Benchmark for normal spinel MnGa2O4

Lattice constant a. Experiment gives 8.435 Å (powder) and 8.461 Å (spinel). Calculations give 8.536 Å with PBE, 8.434 Å with PBEsol and 8.583 Å with PBE+U.

Curie-Weiss temperature. In the lab it is -128 K (spinel, tetrahedral-site term of two-term Curie-Weiss fit) and -154 K (cubic). Calculations give -100 K with r2SCAN+U.

Néel temperature. In the lab it is 33 K (spinel) and 32 K (spinel). Calculations give 51 K with r2SCAN+U.